Simulation summary

We ran TASK on ordered RbTa₀.₅Nb₀.₅O₃ [Imm2] ([010], [100] shear strain component = +1.12%) and found that its effective mass of electrons is 0.61 m₀. When K2Au [P6/mmm] is calculated with AM05, the mean atomic volume is 31 Å^3/atom. When GdInSe₂ [R-3m] is calculated with hybrid DFT (HSE06), the magnetization M is 1.8 Bohr magnetons per atom. We ran DFT (LDA) on La₂AgAuGa₄ [Amm2] and found that its DOS within ~0.2 eV of EF is 0.397 states/eV per atom. When MgLa₂CrO₆ [R-3] (+1.6% isotropic strain within the (0001) plane) is calculated with MACE-MPA-0 (machine-learned potential), the mean atomic volume is 12 Å^3/atom. We ran PET-MAD-S 1.6 (machine-learned potential) on MgZnSe2 [Cm] and found that its energy relative to the Pmc21 ordering is 5.852 meV per atom. When CaTcF₆ [R-3] is calculated with WC, the mean atomic volume is 18 Å^3/atom. When BaAg₂As₂ [I4/mmm] is calculated with DFT-PBEsol, the R(589 nm) is 38.91 %, the refractive index at a wavelength of 589 nm is 2.739, the extinction coefficient k at 589 nm is 1.988, the refractive index at a wavelength of 193 nm is 1.379 and the extinction coefficient k at 193 nm is 1.855. We ran hybrid DFT (HSE06) on ordered Zr₂FePtSb₀.₅As₁.₅ [C2] and found that its theoretical Eg (direct) is 1.639 eV. When strontium zirconate [Cmcm] (at 7.5 GPa) is calculated with rigid-ion Morse (force field), the mean atomic volume is 13 Å^3/atom. When SrZrO3 (Pnma) at ambient pressure is measured, the volume is 13.79 Å³/atom (diffraction). When W₅Co [Cmmm] (uniaxial [100] strain of -2.25%, laterally clamped) is calculated with PET-OMat-S (machine-learned potential), the ΔE vs. the undeformed cell is 10.53 meV per atom and the σ_uniaxial (tensile > 0) is -9.918 GPa. When wadsleyite (magnesium orthosilicate) is calculated with r2SCANh, the theoretical Eg (direct) is 6.495 eV and the median optical excitation energy is 14.53 eV. In experiments on Mg2SiO4 (forsterite, Pnma), the band gap is 8.7 eV (300 K, normal-incidence specular reflectance). When BaVI₄ [P2/m] (FM configuration) is calculated with TPSSh, the largest on-site spin moment is 2.652 μB. When WNi₂Si₃ [Pmc2₁] (ε_biax = +1.5% in the (100) plane, all other strains zero) is calculated with SCAN+rVV10, the DOS within ~0.4 eV of EF is 0.252 states/eV per atom. When Ti₄N₅ [C2/m] (at the lattice parameters of Zr₄N₅) is calculated with DFT (r2SCAN), the mean nearest-neighbour distance is 1.974 Å and the mean Ti-site bond distance (CN = 6) is 2.229 Å. We ran hybrid DFT (HSE06) on CaYCo₂Al [Imm2] (remark: doubtful: it relaxed to a cell whose proportions differ from the given one's by over 8%; without LO-TO splitting) and found that its top zone-centre optical mode is 347 cm⁻¹. When HfIr [P4/mmm] is calculated with GAM, the mean atomic volume is 17 Å^3/atom. When HfWCN [P3m1] is calculated with MACE-MPA-0 (machine-learned potential), the frequency of the lowest Γ-point optical mode (negative values denote imaginary frequencies) is 42.53 cm⁻¹. When copper zinc germanium selenide [Pmn2₁] is calculated with vdW-DF2, the formation energy per atom is -0.4 eV per atom. When HgPbMn₂Te₄ [C2/m] is calculated with DFT (r2SCAN), the theoretical bandgap is 0.0 eV. We ran revTPSS on KTlCdSnSe4 [I222] (remark: doubtful) and found that its hole effective mass mh* harmonically averaged over directions is 1.318 m₀. We ran hybrid DFT (HSE06) on Pb6SnS3Se4 [Cm] and found that its theoretical Eg (direct) is 0.462 eV. We ran SevenNet-0 (machine-learned potential) on TiNbF₆ [Fm-3m] and found that its mean atomic volume is 17 Å^3/atom. We ran DFT (r2SCAN) on WFeB₂ [Pnma] (+2% strain applied along the [001] axis) and found that its length of lattice vector a is 5.204 Å, its cell length b is 3.162 Å, its lattice parameter c is 8.965 Å, its density is 11.77 g/cm3, its mean nearest-neighbour distance is 1.976 Å and its minimum first-shell distance around Fe is 2.020 Å. When Zr₂MoGe₂ [P4/mbm] is calculated with PET-OMAD-S (machine-learned potential) (remark: without LO-TO splitting), the top zone-centre optical mode is 294 cm⁻¹. We ran MACE-MPA-0 (machine-learned potential) on Rb₂KAu₃Sb₂ [R-3m] and found that its formation energy per atom is -0.5 eV per atom. We ran DFT (LDA) on Hf₂Ti₂IrCu [P4/mmm] (-1.2% isotropic strain within the (001) plane) and found that its theoretical bandgap is 0.0 eV. We ran DFT (r2SCAN) on a free-standing 2D crystal of SnInBiTe₄ (remark: doubtful) and found that its electron affinity χ is 4.9 eV. We ran hybrid DFT (HSE06) on NiAgAs [F-43m] and found that its formation energy per atom is 0.1 eV per atom. We ran hybrid DFT (HSE06) on Mn₂PtNiN [P4/mmm] (at 10 GPa) and found that its magnetization M is 1.7 Bohr magnetons per atom. When VCrFe₄Pt₁₈ [I4/mmm] (ε_biax = -2.4% in the (001) plane, all other strains zero) is calculated with DFT-PBEsol (remark: not the ground state), the mean nearest-neighbour distance is 2.664 Å, the minimum first-shell distance around Pt is 2.661 Å and the distance from platinum to the furthest atom in its first coordination sphere is 2.717 Å. When C₁₂H₁₂S₄ [P2₁/c] (at 2 GPa) is calculated with r2SCAN+D3(BJ), the length of lattice vector a is 6.036 Å, the cell length b is 13.34 Å, the lattice parameter c is 12.63 Å, the density is 1.860 g/cm3, the mean nearest-neighbour distance is 1.237 Å and the minimum first-shell distance around S is 1.734 Å.